VP in Fm$\bar{3}$m, No. 225 / r2SCAN (remark: doubtful) / volume 14 Å³/atom; vs experimental value: VP (P63/mmc): volume 13.62 Å³/atom (diffraction)